Relaxed structures from a DFT study of Ni on Zr's site in ZrO2 (Pca21)

They can include metastable forms and reference structures, such as a clean host or a free molecule. Learned potentials proposed many of the starting structures, and made any amorphous part.

A periodic cell (NiO64Zr31, charge -4), relaxed in HSE06 with forces of up to 0.11 eV/Å left:
96
Lattice="10.5722 0 0 5.2861 -10.1442 0 5.2861 0 -10.1948" pbc="T T T"
Zr 16.012 -3.912 -10.183
Zr 10.704 -3.839 -10.188
Zr 13.325 -6.323 -10.102
Ni 11.473 -7.982 -9.766
O 14.595 -9.967 -8.976
O 11.919 -0.2 -8.975
O 19.779 -10.028 -8.886
O 17.28 -5.268 -8.91
O 11.998 -5.194 -8.87
O 9.348 -4.88 -8.927
O 14.652 -4.91 -8.902
O 6.729 -0.37 -8.825
O 16.55 -7.973 -8.382
O 5.97 -2.917 -8.356
O 11.291 -2.856 -8.37
O 13.941 -2.263 -8.396
O 8.663 -2.242 -8.391
O 8.604 -7.225 -8.338
O 13.935 -7.234 -8.273
O 11.15 -8.052 -7.942
Zr 12.954 -8.968 -7.705
Zr 18.362 -8.995 -7.728
Zr 7.737 -3.88 -7.663
Zr 10.367 -1.178 -7.699
Zr 5.111 -1.122 -7.72
Zr 15.71 -6.268 -7.644
Zr 10.38 -6.236 -7.618
Zr 13.061 -3.886 -7.625
O 11.814 -0.205 -6.452
O 14.433 -9.985 -6.428
O 9.16 -9.945 -6.37
O 9.123 -4.889 -6.368
O 6.482 -5.251 -6.348
O 11.774 -5.255 -6.332
O 14.427 -4.89 -6.348
O 6.49 -0.194 -6.333
O 7.237 -7.958 -5.878
O 9.872 -2.201 -5.851
O 15.166 -7.262 -5.83
O 9.871 -7.216 -5.753
O 7.219 -2.873 -5.835
O 12.506 -2.883 -5.809
O 4.571 -2.21 -5.839
O 12.555 -7.982 -5.698
Zr 16.031 -8.985 -5.187
Zr 10.754 -8.931 -5.112
Zr 8.086 -6.283 -5.084
Zr 13.412 -6.269 -5.062
Zr 5.451 -3.886 -5.073
Zr 10.734 -3.873 -5.068
Zr 8.102 -1.178 -5.115
Zr 13.405 -1.185 -5.13
O 9.375 -9.995 -3.855
O 14.664 -9.965 -3.885
O 11.984 -0.179 -3.927
O 6.782 -5.215 -3.802
O 12.03 -5.245 -3.802
O 9.395 -4.912 -3.816
O 14.696 -4.93 -3.795
O 6.733 -0.18 -3.818
O 5.985 -7.942 -3.443
O 8.669 -7.304 -3.336
O 13.927 -7.272 -3.254
O 11.27 -2.873 -3.263
O 5.987 -2.846 -3.292
O 3.341 -2.209 -3.3
O 8.644 -2.24 -3.346
O 11.26 -7.958 -3.242
Zr 7.696 -8.989 -2.603
Zr 5.109 -1.168 -2.556
Zr 13.057 -8.971 -2.548
Zr 10.374 -6.272 -2.529
Zr 7.77 -3.873 -2.517
Zr 13.046 -3.885 -2.524
Zr 10.402 -1.141 -2.507
Zr 5.163 -6.355 -2.442
O 1.356 -0.327 -1.411
O 8.988 -0.001 -1.421
O 9.135 -9.896 -1.305
O 11.766 -5.276 -1.27
O 6.435 -5.146 -1.251
O 9.115 -4.896 -1.275
O 3.829 -4.837 -1.262
O 6.429 -0.157 -1.294
O 7.167 -7.716 -1.129
O 4.519 -7.204 -0.754
O 4.542 -2.161 -0.752
O 12.489 -7.976 -0.717
O 9.837 -7.253 -0.689
O 1.927 -2.921 -0.693
O 7.186 -2.825 -0.745
O 9.863 -2.234 -0.732
Zr 10.701 -8.966 -0.031
Zr 13.434 -6.298 -0.012
Zr 2.724 -1.125 -0.046
Zr 8.107 -1.145 -0.001

A periodic cell (NiO64Zr31, net moment 2 μB), relaxed in HSE06 with forces of up to 0.11 eV/Å left:
96
Lattice="10.5722 0 0 5.2861 -10.1442 0 5.2861 0 -10.1948" pbc="T T T"
Zr 13.362 -6.272 -10.159
Zr 16.001 -3.885 -10.192
Zr 18.594 -6.249 -10.106
Ni 10.946 -8.922 -9.894
O 20.05 -9.894 -9.041
O 6.707 -0.057 -8.975
O 14.67 -9.965 -8.943
O 12.012 -5.23 -8.896
O 17.289 -5.218 -8.89
O 9.361 -4.867 -8.91
O 14.647 -4.887 -8.904
O 12.051 -0.141 -8.942
O 16.594 -7.901 -8.417
O 13.945 -7.25 -8.351
O 6.013 -2.82 -8.411
O 11.295 -2.845 -8.425
O 8.623 -2.155 -8.383
O 13.941 -2.149 -8.392
O 8.629 -7.209 -8.319
O 11.298 -7.903 -8.183
Zr 18.363 -8.928 -7.674
Zr 10.419 -1.171 -7.665
Zr 5.13 -1.131 -7.704
Zr 13.068 -8.914 -7.62
Zr 10.4 -6.219 -7.589
Zr 15.698 -6.241 -7.618
Zr 7.769 -3.842 -7.624
Zr 13.054 -3.847 -7.637
O 14.449 -9.952 -6.395
O 9.152 -9.943 -6.42
O 6.474 -5.215 -6.355
O 14.403 -4.88 -6.361
O 6.514 -0.17 -6.402
O 11.796 -0.16 -6.403
O 11.773 -5.217 -6.337
O 9.111 -4.883 -6.341
O 7.217 -7.927 -5.861
O 12.488 -2.843 -5.851
O 4.567 -2.178 -5.868
O 9.86 -2.203 -5.878
O 12.538 -7.957 -5.758
O 15.153 -7.252 -5.819
O 9.861 -7.247 -5.762
O 7.202 -2.853 -5.842
Zr 10.744 -8.959 -5.103
Zr 16.035 -8.962 -5.122
Zr 8.088 -6.27 -5.07
Zr 13.379 -6.243 -5.071
Zr 10.729 -3.857 -5.055
Zr 5.438 -3.842 -5.105
Zr 8.111 -1.176 -5.12
Zr 13.388 -1.168 -5.122
O 14.658 -9.969 -3.874
O 12.004 -0.157 -3.857
O 9.357 -9.977 -3.845
O 6.712 -5.25 -3.804
O 12.025 -5.249 -3.79
O 9.373 -4.922 -3.804
O 14.666 -4.893 -3.817
O 6.718 -0.196 -3.845
O 8.664 -2.257 -3.366
O 11.268 -7.957 -3.27
O 6.007 -7.944 -3.299
O 6 -2.875 -3.292
O 11.302 -2.88 -3.268
O 3.354 -2.224 -3.321
O 8.599 -7.286 -3.224
O 13.962 -7.275 -3.249
Zr 13.053 -8.983 -2.579
Zr 5.152 -6.25 -2.619
Zr 7.778 -3.872 -2.552
Zr 5.106 -1.188 -2.57
Zr 7.7 -9.002 -2.501
Zr 10.379 -6.284 -2.535
Zr 13.049 -3.893 -2.517
Zr 10.406 -1.152 -2.526
O 14.276 -10.136 -1.424
O 9.13 -9.982 -1.285
O 3.843 -5.08 -1.258
O 9.091 -4.924 -1.256
O 1.27 -0.298 -1.321
O 6.43 -0.162 -1.282
O 6.452 -5.319 -1.24
O 11.735 -5.27 -1.244
O 7.196 -2.878 -0.768
O 4.529 -2.26 -0.79
O 9.844 -2.247 -0.764
O 12.589 -7.945 -0.729
O 9.825 -7.3 -0.724
O 1.951 -2.935 -0.712
O 7.137 -8.033 -0.569
O 4.685 -7.594 -0.582
Zr 10.737 -8.967 -0.003
Zr 5.448 -3.895 0
Zr 2.785 -1.182 -0.043
Zr 8.098 -1.175 -0.043

A periodic cell (NiO64Zr31, charge -1, net moment 3 μB), relaxed in HSE06 with forces of up to 0.29 eV/Å left:
96
Lattice="10.5722 0 0 5.2861 -10.1442 0 5.2861 0 -10.1948" pbc="T T T"
Zr 13.365 -6.282 -10.181
Zr 10.73 -3.882 -10.192
Zr 16.008 -3.883 -10.181
Zr 18.617 -6.256 -10.135
Ni 10.876 -8.806 -9.953
O 19.924 -9.931 -8.971
O 14.65 -9.966 -8.941
O 12.017 -5.239 -8.904
O 17.292 -5.237 -8.896
O 9.364 -4.881 -8.916
O 14.661 -4.893 -8.896
O 11.996 -0.174 -8.944
O 6.727 -0.144 -8.913
O 16.587 -7.928 -8.402
O 13.944 -7.274 -8.37
O 11.293 -2.865 -8.401
O 6.007 -2.842 -8.392
O 8.642 -2.188 -8.375
O 13.94 -2.19 -8.388
O 8.623 -7.223 -8.331
O 11.299 -7.903 -8.218
Zr 18.367 -8.964 -7.696
Zr 10.407 -1.181 -7.669
Zr 5.12 -1.118 -7.713
Zr 13.042 -8.953 -7.643
Zr 15.694 -6.26 -7.627
Zr 10.4 -6.23 -7.605
Zr 7.763 -3.856 -7.631
Zr 13.058 -3.87 -7.638
O 14.442 -9.965 -6.395
O 9.151 -9.949 -6.392
O 6.472 -5.229 -6.358
O 14.404 -4.896 -6.356
O 6.498 -0.174 -6.375
O 11.8 -0.175 -6.408
O 11.771 -5.231 -6.34
O 9.115 -4.886 -6.348
O 7.223 -7.938 -5.856
O 4.569 -2.188 -5.856
O 9.868 -2.201 -5.859
O 12.531 -7.96 -5.767
O 9.868 -7.252 -5.779
O 15.15 -7.263 -5.819
O 7.212 -2.864 -5.833
O 12.498 -2.858 -5.837
Zr 10.741 -8.959 -5.094
Zr 16.045 -8.97 -5.127
Zr 8.092 -6.276 -5.08
Zr 13.38 -6.258 -5.071
Zr 5.44 -3.851 -5.105
Zr 10.736 -3.862 -5.061
Zr 8.111 -1.182 -5.111
Zr 13.392 -1.175 -5.112
O 14.662 -9.964 -3.868
O 12.006 -0.155 -3.861
O 9.37 -9.986 -3.833
O 6.726 -5.247 -3.807
O 12.028 -5.247 -3.795
O 9.379 -4.912 -3.809
O 14.671 -4.899 -3.817
O 6.727 -0.194 -3.831
O 11.278 -7.953 -3.273
O 6.004 -7.933 -3.312
O 8.63 -7.282 -3.259
O 5.997 -2.874 -3.289
O 11.295 -2.876 -3.265
O 3.354 -2.222 -3.306
O 8.657 -2.245 -3.348
O 13.954 -7.27 -3.234
Zr 13.058 -8.987 -2.567
Zr 5.15 -6.253 -2.594
Zr 5.108 -1.19 -2.554
Zr 7.711 -8.975 -2.499
Zr 10.394 -6.276 -2.541
Zr 7.774 -3.87 -2.546
Zr 13.048 -3.888 -2.514
Zr 10.415 -1.147 -2.517
O 14.289 -10.129 -1.41
O 9.138 -9.966 -1.276
O 6.449 -5.28 -1.252
O 3.839 -5.007 -1.262
O 9.102 -4.915 -1.263
O 1.282 -0.286 -1.328
O 6.439 -0.157 -1.284
O 11.75 -5.26 -1.25
O 7.197 -2.871 -0.758
O 4.54 -2.234 -0.768
O 12.571 -7.953 -0.722
O 7.227 -7.948 -0.708
O 9.875 -7.272 -0.724
O 1.946 -2.922 -0.705
O 9.852 -2.238 -0.747
O 4.628 -7.443 -0.634
Zr 10.727 -8.966 -0.007
Zr 2.759 -1.157 -0.022
Zr 8.101 -1.164 -0.017

A periodic cell (NiO64Zr31, charge +2), relaxed in DD-RSH-CAM with forces of up to 0.24 eV/Å left:
96
Lattice="10.5722 0 0 5.2861 -10.1442 0 5.2861 0 -10.1948" pbc="T T T"
Zr 16.021 -8.925 -10.154
Zr 10.73 -3.905 -10.171
Zr 16.004 -3.835 -10.181
Zr 8.116 -1.244 -10.184
Zr 18.498 -6.199 -10.078
Zr 13.422 -6.114 -10.116
Ni 11.137 -9.144 -9.81
O 20.265 -10.011 -9.094
O 14.767 -10 -8.915
O 12.003 -5.231 -8.871
O 17.278 -5.17 -8.861
O 9.363 -4.889 -8.895
O 14.641 -4.883 -8.903
O 6.863 -0.122 -8.86
O 12.155 -0.059 -8.903
O 16.624 -7.815 -8.463
O 8.703 -7.288 -8.478
O 11.327 -2.812 -8.463
O 13.942 -7.279 -8.431
O 6.047 -2.801 -8.431
O 8.674 -2.2 -8.41
O 13.963 -2.17 -8.383
O 11.286 -8.053 -8.339
Zr 18.36 -8.871 -7.607
Zr 10.387 -6.259 -7.617
Zr 15.677 -6.235 -7.583
Zr 7.778 -3.83 -7.59
Zr 13.027 -3.827 -7.594
Zr 5.155 -1.189 -7.628
Zr 10.441 -1.195 -7.611
Zr 13.128 -8.896 -7.534
O 9.109 -9.981 -6.429
O 14.42 -9.998 -6.357
O 9.082 -4.949 -6.361
O 6.436 -5.204 -6.336
O 11.716 -5.205 -6.331
O 14.36 -4.908 -6.347
O 6.49 -0.146 -6.348
O 11.754 -0.14 -6.338
O 17.727 -7.886 -5.904
O 9.79 -7.322 -5.893
O 15.077 -7.32 -5.89
O 7.171 -2.83 -5.86
O 12.443 -2.819 -5.871
O 9.813 -2.256 -5.903
O 4.524 -2.205 -5.859
O 12.458 -7.887 -5.847
Zr 10.72 -8.954 -5.101
Zr 15.994 -8.956 -5.077
Zr 8.072 -6.268 -5.072
Zr 5.427 -3.836 -5.084
Zr 8.092 -1.188 -5.074
Zr 13.368 -1.188 -5.107
Zr 13.351 -6.238 -5.048
Zr 10.709 -3.858 -5.031
O 9.343 -9.973 -3.837
O 14.668 -9.989 -3.848
O 6.723 -5.221 -3.802
O 12.036 -5.228 -3.777
O 9.376 -4.956 -3.807
O 14.673 -4.897 -3.812
O 6.71 -0.171 -3.812
O 12.014 -0.18 -3.767
O 6.064 -7.898 -3.362
O 8.686 -2.265 -3.369
O 11.28 -7.904 -3.339
O 8.627 -7.324 -3.297
O 14.013 -7.309 -3.285
O 11.305 -2.86 -3.273
O 6.017 -2.841 -3.31
O 3.361 -2.24 -3.338
Zr 7.749 -9.012 -2.592
Zr 13.022 -8.961 -2.555
Zr 5.181 -6.22 -2.644
Zr 10.38 -6.283 -2.529
Zr 13.038 -3.878 -2.525
Zr 7.766 -3.849 -2.536
Zr 5.097 -1.196 -2.548
Zr 10.361 -1.151 -2.474
O 8.89 -0.032 -1.427
O 9.005 -10.012 -1.273
O 9.114 -4.883 -1.252
O 6.488 -5.265 -1.25
O 3.835 -5.184 -1.245
O 11.7 -5.237 -1.221
O 6.335 -0.12 -1.246
O 1.081 -0.109 -1.114
O 12.547 -7.878 -0.787
O 9.684 -7.344 -0.783
O 1.916 -2.879 -0.763
O 7.174 -2.848 -0.779
O 4.505 -2.311 -0.819
O 9.813 -2.254 -0.777
O 5.448 -7.713 -0.708
O 6.852 -7.872 -0.625
Zr 8.084 -1.196 -0.001

A periodic cell (NiO64Zr31, charge +2), relaxed in DD-RSH-CAM with forces of up to 0.16 eV/Å left:
96
Lattice="10.5722 0 0 5.2861 -10.1442 0 5.2861 0 -10.1948" pbc="T T T"
Zr 15.999 -8.946 -10.173
Zr 10.706 -3.901 -10.187
Zr 15.992 -3.847 -10.188
Zr 8.089 -1.205 -10.183
Zr 18.495 -6.221 -10.076
Zr 13.383 -6.135 -10.15
Ni 11.021 -9.204 -9.992
O 19.977 -10.078 -8.898
O 14.709 -9.992 -8.895
O 11.954 -5.243 -8.873
O 17.255 -5.21 -8.864
O 9.31 -4.861 -8.884
O 14.602 -4.878 -8.89
O 12.051 -0.095 -8.931
O 6.804 -0.194 -8.807
O 16.589 -7.832 -8.465
O 8.757 -7.35 -8.497
O 13.821 -7.314 -8.454
O 11.327 -2.829 -8.461
O 5.997 -2.858 -8.395
O 8.665 -2.213 -8.396
O 13.955 -2.083 -8.383
O 11.33 -7.892 -8.335
Zr 18.324 -8.929 -7.628
Zr 15.657 -6.235 -7.587
Zr 10.324 -6.122 -7.563
Zr 7.74 -3.834 -7.603
Zr 13.012 -3.832 -7.589
Zr 10.421 -1.214 -7.623
Zr 13.14 -8.992 -7.537
Zr 5.212 -1.231 -7.539
O 9.111 -9.97 -6.367
O 11.75 -0.139 -6.38
O 14.416 -10.025 -6.339
O 6.399 -5.202 -6.344
O 11.703 -5.158 -6.327
O 9.037 -4.941 -6.342
O 14.336 -4.92 -6.338
O 6.473 -0.108 -6.315
O 17.743 -7.884 -5.95
O 9.822 -7.298 -5.888
O 15.08 -7.329 -5.914
O 7.149 -2.793 -5.886
O 12.46 -2.804 -5.878
O 9.828 -2.255 -5.878
O 12.487 -7.908 -5.811
O 4.538 -2.225 -5.847
Zr 16.016 -8.958 -5.098
Zr 10.728 -8.917 -5.054
Zr 5.423 -3.866 -5.064
Zr 13.38 -1.175 -5.101
Zr 8.069 -6.314 -5.048
Zr 13.366 -6.267 -5.026
Zr 10.725 -3.832 -4.987
Zr 8.099 -1.203 -5.037
O 9.369 -9.991 -3.801
O 14.694 -9.983 -3.825
O 6.751 -5.218 -3.806
O 12.059 -5.221 -3.768
O 9.393 -4.947 -3.795
O 14.693 -4.902 -3.791
O 6.738 -0.168 -3.795
O 12.029 -0.161 -3.84
O 6.129 -7.876 -3.464
O 8.704 -2.262 -3.354
O 11.321 -7.896 -3.308
O 8.687 -7.343 -3.326
O 14.045 -7.317 -3.276
O 11.333 -2.852 -3.253
O 6.041 -2.835 -3.324
O 3.375 -2.245 -3.325
Zr 7.758 -9.035 -2.591
Zr 5.233 -6.254 -2.632
Zr 13.062 -8.966 -2.548
Zr 10.393 -6.278 -2.516
Zr 7.777 -3.86 -2.539
Zr 13.076 -3.889 -2.489
Zr 5.114 -1.205 -2.542
Zr 10.406 -1.151 -2.477
O 14.255 -10.117 -1.36
O 6.491 -5.191 -1.268
O 1.247 -0.217 -1.268
O 6.391 -0.141 -1.254
O 9.082 -9.97 -1.242
O 3.839 -5.177 -1.222
O 11.71 -5.242 -1.221
O 9.116 -4.875 -1.248
O 5.473 -7.593 -0.902
O 12.545 -7.894 -0.774
O 6.917 -7.763 -0.846
O 9.705 -7.314 -0.764
O 7.159 -2.84 -0.788
O 4.5 -2.297 -0.814
O 9.818 -2.233 -0.759
O 1.928 -2.913 -0.705
Zr 8.02 -1.194 -0.055

A periodic cell (NiO64Zr31), relaxed in DD-RSH-CAM with forces of up to 0.17 eV/Å left:
96
Lattice="10.5722 0 0 5.2861 -10.1442 0 5.2861 0 -10.1948" pbc="T T T"
Zr 16.007 -8.936 -10.158
Zr 10.745 -3.891 -10.169
Zr 16.031 -3.888 -10.192
Zr 8.078 -1.229 -10.163
Zr 18.708 -6.354 -10.117
Zr 13.372 -6.23 -10.132
Ni 11.039 -8.875 -9.968
O 20.153 -9.9 -9.089
O 12.065 -10.128 -8.999
O 14.716 -9.994 -8.914
O 12.064 -5.193 -8.87
O 17.353 -5.215 -8.903
O 9.428 -4.897 -8.869
O 14.698 -4.893 -8.89
O 12.099 -0.11 -8.909
O 6.076 -2.769 -8.473
O 11.29 -7.896 -8.436
O 16.608 -7.886 -8.415
O 13.967 -7.264 -8.378
O 11.341 -2.806 -8.443
O 8.668 -2.201 -8.412
O 13.976 -2.162 -8.394
O 8.657 -7.245 -8.326
Zr 5.138 -1.132 -7.71
Zr 13.102 -8.908 -7.609
Zr 18.36 -8.915 -7.624
Zr 10.417 -6.233 -7.583
Zr 15.718 -6.244 -7.606
Zr 7.777 -3.874 -7.612
Zr 13.071 -3.835 -7.596
Zr 10.442 -1.184 -7.627
O 9.127 -9.98 -6.426
O 14.414 -9.981 -6.382
O 6.489 -0.141 -6.422
O 6.45 -5.205 -6.345
O 11.744 -5.188 -6.337
O 9.091 -4.926 -6.336
O 14.388 -4.907 -6.333
O 11.769 -0.149 -6.349
O 7.198 -7.916 -5.86
O 12.472 -7.889 -5.886
O 15.126 -7.307 -5.859
O 7.188 -2.844 -5.869
O 12.474 -2.82 -5.867
O 4.557 -2.213 -5.887
O 9.843 -2.234 -5.906
O 9.84 -7.3 -5.831
Zr 10.735 -8.965 -5.098
Zr 16.021 -8.961 -5.079
Zr 5.43 -3.857 -5.054
Zr 8.104 -1.201 -5.099
Zr 13.398 -1.185 -5.091
Zr 8.081 -6.275 -5.044
Zr 13.394 -6.258 -5.049
Zr 10.726 -3.853 -5.035
O 14.687 -10.003 -3.864
O 9.391 -10.003 -3.844
O 6.762 -5.224 -3.79
O 12.054 -5.233 -3.804
O 9.41 -4.96 -3.798
O 14.699 -4.952 -3.771
O 6.742 -0.172 -3.843
O 12.043 -0.177 -3.768
O 3.385 -2.271 -3.358
O 8.684 -2.293 -3.4
O 6.018 -7.917 -3.319
O 11.278 -7.925 -3.336
O 13.952 -7.322 -3.285
O 11.311 -2.862 -3.298
O 6.022 -2.845 -3.305
O 8.612 -7.314 -3.25
Zr 7.684 -8.967 -2.475
Zr 13.018 -8.976 -2.54
Zr 5.126 -6.342 -2.456
Zr 10.398 -6.291 -2.516
Zr 7.78 -3.884 -2.536
Zr 13.056 -3.908 -2.528
Zr 5.087 -1.208 -2.542
Zr 10.367 -1.168 -2.49
O 8.847 -0.103 -1.463
O 8.989 -10.068 -1.28
O 11.731 -5.228 -1.267
O 6.318 -0.126 -1.261
O 6.24 -10.125 -1.218
O 6.473 -5.27 -1.225
O 3.818 -5.039 -1.22
O 9.096 -4.934 -1.248
O 12.476 -7.919 -0.766
O 9.785 -7.328 -0.759
O 1.894 -2.816 -0.812
O 7.175 -2.85 -0.786
O 4.515 -2.288 -0.785
O 9.818 -2.285 -0.775
O 7.18 -7.992 -0.569
O 4.667 -7.498 -0.641
Zr 8.079 -1.203 -0.002

A periodic cell (NiO64Zr31, net moment 4 μB), relaxed in DD-RSH-CAM with forces of up to 0.12 eV/Å left:
96
Lattice="10.5722 0 0 5.2861 -10.1442 0 5.2861 0 -10.1948" pbc="T T T"
Zr 16.016 -8.944 -10.158
Zr 13.361 -6.272 -10.152
Zr 10.734 -3.879 -10.172
Zr 15.998 -3.87 -10.163
Zr 8.073 -1.206 -10.171
Zr 13.383 -1.187 -10.186
Zr 18.607 -6.242 -10.11
Ni 10.974 -9.01 -9.968
O 20.064 -9.972 -9.016
O 14.717 -9.998 -8.921
O 12.054 -5.212 -8.888
O 17.331 -5.203 -8.884
O 9.41 -4.921 -8.908
O 14.692 -4.914 -8.89
O 6.797 -0.142 -8.873
O 12.079 -0.127 -8.909
O 11.335 -7.911 -8.39
O 16.624 -7.88 -8.434
O 8.664 -7.257 -8.37
O 13.976 -7.301 -8.4
O 6.043 -2.815 -8.426
O 11.329 -2.824 -8.436
O 8.683 -2.225 -8.415
O 13.972 -2.21 -8.41
Zr 5.137 -1.153 -7.674
Zr 13.074 -8.931 -7.6
Zr 18.378 -8.928 -7.648
Zr 10.422 -6.269 -7.607
Zr 15.701 -6.256 -7.604
Zr 7.78 -3.854 -7.602
Zr 13.063 -3.856 -7.613
Zr 10.435 -1.191 -7.629
O 9.12 -9.977 -6.397
O 14.415 -9.989 -6.375
O 14.379 -4.916 -6.351
O 11.768 -0.152 -6.354
O 6.472 -0.147 -6.359
O 6.451 -5.203 -6.346
O 11.742 -5.213 -6.337
O 9.095 -4.922 -6.349
O 7.198 -7.907 -5.883
O 15.123 -7.296 -5.854
O 7.19 -2.833 -5.864
O 12.474 -2.828 -5.864
O 4.541 -2.212 -5.877
O 9.835 -2.236 -5.893
O 12.488 -7.91 -5.842
O 9.841 -7.298 -5.84
Zr 10.729 -8.964 -5.077
Zr 16.029 -8.954 -5.087
Zr 8.091 -6.277 -5.066
Zr 13.367 -6.255 -5.065
Zr 5.437 -3.839 -5.087
Zr 8.102 -1.184 -5.086
Zr 13.378 -1.178 -5.082
Zr 10.729 -3.859 -5.048
O 14.686 -9.988 -3.851
O 9.393 -10.004 -3.831
O 6.742 -5.227 -3.796
O 12.045 -5.225 -3.788
O 9.396 -4.935 -3.805
O 14.685 -4.909 -3.82
O 6.746 -0.168 -3.818
O 12.033 -0.15 -3.775
O 8.676 -2.261 -3.367
O 6.021 -7.893 -3.344
O 11.296 -7.914 -3.314
O 8.641 -7.308 -3.285
O 13.974 -7.293 -3.282
O 6.015 -2.845 -3.316
O 11.303 -2.847 -3.296
O 3.371 -2.247 -3.334
Zr 13.041 -8.967 -2.554
Zr 5.147 -6.232 -2.609
Zr 7.702 -8.94 -2.467
Zr 10.392 -6.275 -2.524
Zr 7.774 -3.861 -2.531
Zr 13.041 -3.876 -2.514
Zr 5.1 -1.194 -2.534
Zr 10.396 -1.154 -2.491
O 8.938 -0.014 -1.409
O 9.039 -10.03 -1.272
O 3.799 -5.04 -1.263
O 9.068 -4.941 -1.252
O 6.372 -0.112 -1.264
O 6.413 -5.263 -1.241
O 11.715 -5.226 -1.232
O 1.1 -0.103 -1.186
O 12.581 -7.91 -0.758
O 9.837 -7.32 -0.765
O 1.903 -2.849 -0.769
O 7.179 -2.844 -0.787
O 4.522 -2.273 -0.792
O 9.824 -2.268 -0.778
O 7.155 -7.911 -0.7
O 4.64 -7.523 -0.693

A periodic cell (NiO64Zr31, charge -1, net moment 1 μB), relaxed in DD-RSH-CAM with forces of up to 0.16 eV/Å left:
96
Lattice="10.5722 0 0 5.2861 -10.1442 0 5.2861 0 -10.1948" pbc="T T T"
Zr 16.01 -8.951 -10.174
Zr 13.367 -6.279 -10.163
Zr 10.73 -3.867 -10.171
Zr 16.004 -3.868 -10.156
Zr 13.388 -1.173 -10.186
Zr 18.612 -6.235 -10.125
Ni 10.961 -8.94 -9.955
O 14.684 -9.986 -8.932
O 19.947 -9.985 -8.95
O 12.047 -5.22 -8.897
O 17.322 -5.211 -8.881
O 9.399 -4.913 -8.919
O 14.692 -4.921 -8.896
O 6.778 -0.166 -8.862
O 12.026 -0.156 -8.926
O 16.612 -7.904 -8.421
O 13.97 -7.296 -8.392
O 8.65 -7.247 -8.359
O 6.023 -2.828 -8.404
O 11.31 -2.841 -8.412
O 8.67 -2.22 -8.409
O 13.963 -2.236 -8.41
O 11.327 -7.89 -8.227
Zr 18.38 -8.958 -7.68
Zr 5.123 -1.133 -7.681
Zr 13.042 -8.933 -7.61
Zr 10.411 -6.256 -7.591
Zr 15.703 -6.265 -7.614
Zr 7.772 -3.85 -7.612
Zr 13.06 -3.869 -7.623
Zr 10.411 -1.183 -7.647
O 9.128 -9.965 -6.376
O 14.419 -9.985 -6.382
O 14.386 -4.914 -6.357
O 11.779 -0.161 -6.386
O 6.454 -5.21 -6.347
O 11.755 -5.218 -6.325
O 9.094 -4.905 -6.345
O 6.472 -0.153 -6.349
O 7.21 -7.915 -5.878
O 7.196 -2.837 -5.855
O 12.485 -2.838 -5.851
O 4.546 -2.21 -5.873
O 9.848 -2.225 -5.878
O 12.526 -7.943 -5.766
O 9.853 -7.274 -5.795
O 15.138 -7.283 -5.842
Zr 10.739 -8.954 -5.07
Zr 16.045 -8.96 -5.108
Zr 8.093 -6.279 -5.067
Zr 13.376 -6.255 -5.059
Zr 5.443 -3.842 -5.093
Zr 8.107 -1.179 -5.091
Zr 13.385 -1.171 -5.086
Zr 10.729 -3.859 -5.049
O 14.687 -9.977 -3.855
O 9.395 -10.001 -3.823
O 6.748 -5.222 -3.797
O 12.043 -5.228 -3.783
O 9.395 -4.924 -3.803
O 14.687 -4.906 -3.824
O 6.75 -0.172 -3.814
O 12.031 -0.134 -3.833
O 8.667 -2.256 -3.363
O 6.02 -7.898 -3.344
O 11.292 -7.925 -3.284
O 8.647 -7.299 -3.28
O 13.972 -7.282 -3.257
O 6.006 -2.848 -3.311
O 11.305 -2.849 -3.29
O 3.365 -2.232 -3.318
Zr 13.05 -8.974 -2.553
Zr 5.153 -6.233 -2.598
Zr 7.707 -8.95 -2.474
Zr 10.394 -6.271 -2.524
Zr 7.774 -3.853 -2.531
Zr 13.042 -3.871 -2.507
Zr 5.112 -1.187 -2.534
Zr 10.418 -1.146 -2.496
O 8.965 -0.007 -1.409
O 9.097 -9.99 -1.271
O 3.808 -4.992 -1.268
O 9.072 -4.933 -1.257
O 1.214 -0.222 -1.286
O 6.403 -0.123 -1.267
O 6.414 -5.251 -1.24
O 11.722 -5.228 -1.235
O 7.182 -2.847 -0.778
O 9.834 -2.26 -0.767
O 4.529 -2.245 -0.781
O 7.21 -7.898 -0.733
O 12.583 -7.921 -0.747
O 4.59 -7.419 -0.722
O 9.87 -7.291 -0.744
O 1.924 -2.883 -0.733
Zr 2.765 -1.168 0
